1. Ag2CuSn (space group P2_1/m, monoclinic): PET-OMat-S (machine-learned potential) (remark: without LO-TO splitting) top zone-centre optical mode 161 1/cm
2. InGaS2, atomically thin sheet, -0.5% in-plane biaxial strain: PBEsol (remark: without LO-TO splitting) top zone-centre optical mode 337 1/cm
3. MnFe2 (space group P-3m1, trigonal), (0001) biaxial strain, ε = -1.5%: MEAM (force field) (remark: without LO-TO splitting) top zone-centre optical mode 225 1/cm
4. SnGe2SiO8 (space group Pmmm, orthorhombic), (001) biaxial strain, ε = -1.5%: PBE (remark: without LO-TO splitting) top zone-centre optical mode 892 1/cm
5. wurtzite SiGe (space group P63mc), +2.4% uniaxial strain along [11-20], other dimensions held: LDA (remark: without LO-TO splitting) top zone-centre optical mode 407 1/cm; vs measured: Si0.5Ge0.5 (diamond-type random alloy, Fd-3m): highest zone-centre phonon 490 cm⁻¹ (film, 300 K, Raman scattering)
6. Cs2Pb2Cl3Br3 (space group P-4m2, tetragonal): PBEsol (remark: without LO-TO splitting) top zone-centre optical mode 213 1/cm
7. Nb4CrN5 (space group C2/m, monoclinic): PET-OMat-S (machine-learned potential) (remark: without LO-TO splitting) top zone-centre optical mode 581 1/cm
8. CuAu-ordered InGaP2 (space group P-4m2): PBEsol (remark: without LO-TO splitting) top zone-centre optical mode 337 1/cm; vs measured: InGaP2 (alloy, F-43m): highest zone-centre phonon 372 cm⁻¹ (infrared transmission)
9. MgCdTe2 (space group P-4m2), +1.2% uniaxial strain along [001]: PBEsol (remark: without LO-TO splitting) top zone-centre optical mode 257 1/cm
10. TiCu (space group P3m1, trigonal): EAM (force field) (remark: without LO-TO splitting) top zone-centre optical mode 285 1/cm
11. TiCoCuAl (space group P4mm, tetragonal): PBE (remark: without LO-TO splitting) top zone-centre optical mode 309 1/cm
12. SnPbSeTe (space group P4/mmm, tetragonal): PBEsol (remark: without LO-TO splitting) top zone-centre optical mode 100 1/cm
13. Zr3Nb3SnSb (space group R3): PET-OMat-S (machine-learned potential) (remark: without LO-TO splitting) top zone-centre optical mode 218 1/cm
14. TiW (space group Cmmm, orthorhombic): PET-MAD-S 1.6 (machine-learned potential) (remark: without LO-TO splitting) top zone-centre optical mode 228 1/cm
15. HfVS4 (space group Pc, monoclinic): MACE-MPA-0 (machine-learned potential) (remark: without LO-TO splitting) top zone-centre optical mode 333 1/cm
16. 2H delafossite CuInO2, (0001) biaxial strain, ε = +3.6%: PBE (remark: without LO-TO splitting) top zone-centre optical mode 668 1/cm; vs measured: unstrained CuInO2 (3-layer polytype, R-3m): highest zone-centre phonon 678 cm⁻¹ (powder, Raman)